Computed values

According to r2SCAN, MgAgAu2 (No. 119) has a volume of 17.3 Å^3/atom.

At the r2SCAN level, LaEuGa3O7 (No. 35) shows a volume of 14.3 Å^3/atom.

At the r2SCAN level, BiTi4S8 (F-43m) shows a volume of 21.6 Å^3/atom.

According to r2SCAN+rVV10, C10H16N6S (No. 2) has a volume of 8.8 Å^3/atom.

According to r2SCAN+rVV10, C10H15CuN3O4 (No. 2) has a volume of 8.9 Å^3/atom.

At the r2SCAN level, Mg4Zn2Ga (R-3m) shows a volume of 19.6 Å^3/atom.

At the r2SCAN+rVV10 level, Ba3P2S8 (No. 164) shows a volume of 25.3 Å^3/atom.

At the r2SCAN level, AgAuZn6 (No. 148) shows a volume of 15.1 Å^3/atom.

At the r2SCAN level, NiAsS (No. 31) shows a volume of 15.8 Å^3/atom. In experiments on NiAsS (P213), the volume is 15.28 Å³/atom (diffraction).

At the r2SCAN level, AuTi2S4 (No. 227) shows a volume of 19.3 Å^3/atom.

At the r2SCAN level, ZrCo2Ge2 (I4/mmm) shows a volume of 14.6 Å^3/atom.

According to r2SCAN+rVV10, Ba2GeSbAs (P21/m) has a volume of 35.6 Å^3/atom.